| crystal | symmetry | case | method | remark | result | experiment |
|---|---|---|---|---|---|---|
| BaIr2P2 | I4/mmm, no. 139 | - | PBEsol | - | density of states N(E) averaged over approximately E_F ± 0.2 eV 0.516 states/eV per atom | - |
| PdTa2S3Se3 | - | P_Se (site 1 of 3) in a sheet, on 1 of 9 sublattice sites | LDA | - | work function Φ 5.71 eV | - |
| KAgTe | P4/nmm, no. 129 | v_Ag (q = 0), 24-atom supercell, referenced to the pure elements | r2SCAN | doubtful: it includes the strain energy of another functional's geometry | E_form 0.54 eV | - |
| BaCoMnGe2 | Fdd2, no. 43 | (010) face, t_film = 8.0 Å | PBE | doubtful | work function Φ 3.45 eV | - |
| BaPt5 | P6/mmm, no. 191 | - | PBE | doubtful: the average over energy may be far from the value at the Fermi level itself, and can even change the other way | density of states N(E) averaged over approximately E_F ± 0.4 eV 0.739 states/eV per atom | - |
| Li2SnN2 | P-3m1, no. 164 | (11-20) face, t_film = 6.5 Å | MACE-MPA-0 (machine-learned potential) | - | γ_surf 1.22 J/m^2 | - |
| rhombohedral BiAlO3 | R3c, no. 161 | (11-20) face, t_film = 10.8 Å | MS2 | - | E_vac − E_CBM 3.40 eV | - |
| Sc4InN5 | C2/m, no. 12 | O_N (next to 1 In and 5 Sc), on 1 of 15 sublattice sites | LDA | - | calculated largest gap near E_F 0.716 eV; calculated E_gap (HOMO-LUMO) 0.000 eV | - |
| GaAl3Sb4 | R3m, no. 160 | (11-20) face, t_film = 10.9 Å | BLYP+D3 | - | valence band maximum below the vacuum level 4.34 eV | - |
| InAl2As3 | P3m1, no. 156 | (11-20) face, t_film = 8.3 Å | optB86b-vdW | doubtful: it includes the strain energy of another functional's geometry | γ_surf 0.75 J/m^2 | - |
| Li2Cu2SeTe | P4mm, no. 99 | Bi_Te, on 1 of 4 sublattice sites | r2SCAN | - | substitution energy 1.46 eV | - |
| baddeleyite-type HfO2 | - | - | PBEsol | - | V/N 11.3 Å³ per atom | volume 11.53 Å³/atom (diffraction) |
| CuPt-ordered Ga2AsSb | R3m | - | PBE | doubtful: it includes the strain energy of another functional's geometry | formation energy per atom -0.21 eV atom⁻¹ | - |
| ilmenite CdSnO3 | R-3 | (11-20) surface, 11.0 Å film | PBE | - | valence band maximum below the vacuum level 6.82 eV | - |
| GeSi2N4 | Pm, no. 6 | - | PW91 | doubtful: it includes the strain energy of another functional's geometry | formation energy per atom -0.69 eV atom⁻¹ | - |
| In5GaSe6 | Cm | sheet, 1 layer | rVV10 | - | formation energy per atom -0.41 eV atom⁻¹ | - |
| wurtzite CdS | P6_3mc, no. 186 | (11-20) face, t_film = 10.3 Å | HSE06@PBE | - | valence band maximum below the vacuum level 6.72 eV | CdS (P63mc): ionisation energy 7.21 eV |
| NiO | Fm-3m | (110) surface, 4.5 Å film | PBE | not the ground state; doubtful | average distance from each atom to its closest neighbor 1.983 Å; vertical distance between the film's topmost and bottommost nuclei 2.785 Å | - |
| C15 SrPd2 | - | v_Sr (q = 0), Pd-rich environment, 24 atoms per supercell | PBEsol | - | E_form 0.16 eV | - |
| InAlP2 | P1, no. 1 | Pb_Al (site 4 of 4), on 1 of 8 sublattice sites | PBE | - | unit-cell parameter a 4.091 Å; unit cell dimension b 9.137 Å; c-axis length 10.80 Å; mean dopant-site bond length (CN = 4) 2.700 Å; atomic volume change ΔΩ/Ω_0 2.905 % | - |
| zinc-blende GaP | F-43m, no. 216 | (110) face, t_film = 7.7 Å | PBE+D3(BJ) | - | calculated electronic band gap 1.26 eV | bulk GaP (sphalerite, F-43m): band gap 2.24 eV (298 K) |
| GaAlO3 | R3c, no. 161 | v_Ga (q = 0), 40-atom simulation cell | optB88-vdW | - | total magnetic moment per cell 3 μB; maximum site-projected spin moment 0.433 μB | - |
| rock-salt AgCl | Fm-3m | (001) surface, 8.2 Å film | r2SCAN | - | E_vac − E_CBM 4.06 eV | AgCl (Fm-3m): electron affinity 3 eV |
| PtAuGe8 | C222, no. 21 | - | PBE | - | calculated electronic band gap 0.00 eV | - |
| Sc2InGaAl4O12 | P1 | - | PBEsol | - | V/N 11.1 Å³ per atom | - |
| TaW6Mo | R-3m, no. 166 | v_Mo (q = 0), 32-atom simulation cell | r2SCAN | - | average nearest-neighbor outward relaxation at the defect site -0.031 Å; largest displacement of a host atom 0.042 Å | - |
| beta-tin-type InSb | I-4m2 | (100) surface, 11.6 Å film | PBEsol | - | γ_surf 0.36 J/m^2 | - |
| Ta5NbC6 | C2/m, no. 12 | (100) face, t_film = 4.7 Å | PET-OMAD-S (machine-learned potential) | - | γ_surf 3.60 J/m^2 | - |
| 2H-SnS2 | - | two-dimensional crystal, 2 layers thick | HSE06@PBE | - | valence band maximum below the vacuum level 7.28 eV | SnS2 (P-3m1): ionisation energy 6.44 eV (single crystal, 300 K, slight surface contamination, possible band bending, XPS) |
| α-cristobalite SiO2 | - | (001) face, t_film = 7.1 Å | PBE | - | calculated electronic band gap 3.52 eV | bulk SiO2 (amorphous, fused silica): band gap 9.0 eV (298 K) |
| InAlSb2 | R3m, no. 160 | - | PBEsol | - | calculated largest gap near E_F 0.406 eV; calculated E_gap (HOMO-LUMO) 0.406 eV | - |
| Si2C3 | R-3m | - | PBEsol | - | calculated largest gap near E_F 0.681 eV; calculated E_gap (HOMO-LUMO) 0.681 eV | - |